Computed values

When cubic TeSe₃ (No. 229) is calculated with PET-OMAD-S (machine-learned potential) (remark: doubtful: the cell and its end members may not have kept one structure), the ΔE_mix vs. Pm-3m Te and Pm-3m Se is -8.739 meV per atom.
We ran DFT-r2SCAN on germanium substituting for aluminum in cubic MnAl₁₂ (No. 204) (on 1 of 24 sublattice sites) and found that its substitution energy E_sub is 0.47 eV.
When SnSSe (Pm) is calculated with HSE06@PBE, the calculated band gap is 1.42 eV. Experimentally, SnSSe (alloy, P-3m1) has a band gap of 1.59 eV (nanostructure, diffuse reflectance).
When a neutral palladium monovacancy in orthorhombic PdZnAl₄ (No. 23) (-1.2% biaxial (100) strain, 24-atom supercell, elemental reference states) is calculated with AM05 (remark: doubtful: it includes the strain energy of another functional's geometry), the formation energy E_f is 2.47 eV.
When a (111)-oriented surface of pyrite-type MgTe₂ (8.2 Å thick layer) is calculated with DFT-HSE06 (remark: doubtful: the step to a band edge, which was taken from another method's bands, may not hold here), the calculated band gap is 0.00 eV.
When the (110) surface of CoAgAl2 (P4/mmm) (8.1 Å film) is calculated with DFT-PBE (remark: doubtful: it includes the strain energy of another functional's geometry), the γ_surf is 1.33 J/m^2.
We ran HSE06@PBE on a (010)-oriented surface of orthorhombic SnSiO₄ (No. 65) (9.7 Å thick layer) and found that its E_vac − E_VBM is 8.28 eV.
When orthorhombic Sb₄S₃Se₃ (No. 31) is calculated with r2SCAN+D3(BJ), the ΔE_f is -0.33 eV atom⁻¹.
When a neutral hafnium antisite on the niobium site in tetragonal HfZrNb₂O₈ (No. 89) (24 atoms per supercell) is calculated with DFT-PBE (remark: doubtful), the electronic DOS in a window of about ±0.4 eV centered on the Fermi energy is 0.422 states/eV per atom.
We ran DFT-PBEsol on neutral hydrogen at an interstitial site in hexagonal Ge₃Si (No. 187) (32 atoms per supercell) and found that its calculated gap between the highest occupied and lowest unoccupied levels is 0.000 eV.
We ran DFT-PBEsol on a (010)-oriented surface of monoclinic PdNiGe₂ (No. 11) (7.0 Å thick layer) and found that its E_vac − E_F is 4.60 eV.
When the (001) surface of HfSnO4 (P21/c) (10.8 Å film) is calculated with PBE0@PBE, the EA is 3.72 eV.
We ran DFT-PBE on Sc3TiN4 (Pm-3m) and found that its a is 4.436 Å.
We ran DFT-PBEsol on the (110) surface of B2 CoFe (Pm-3m) (10.0 Å film) (remark: doubtful: it includes the strain energy of another functional's geometry) and found that its γ_surf is 2.66 J/m^2.
When a (11-20)-oriented surface of trigonal InGaP₂ (No. 156) (4.0 Å thick layer) is calculated with DFT-r2SCAN (remark: doubtful: it includes the strain energy of another functional's geometry), the γ_surf is 0.57 J/m^2.
We ran DFT-r2SCAN on trigonal ScIn₂Al₃N₆ (No. 156) and found that its electron effective mass is 0.28 m_e.